As measured, KF (Fm-3m) has a volume of 19.11 Å³/atom (diffraction).
Task: estimate the BEEF-vdW result for KF [Fm-3m, no. 225].
Answer: volume per atom 20.7 Å3/atom